Simulation summary

According to PBE+D2, α-quartz SiO2 [P3221, #154] has a calculated smallest direct gap of 6.152 eV. In experiments on SiO2 (P42/mnm), the optical gap is 8.75 eV (single crystal, 290 K, optical absorption threshold).

According to DFT-LDA, Mg2SnSe3 [P-3m1] has a formation energy of -1.0 eV/atom.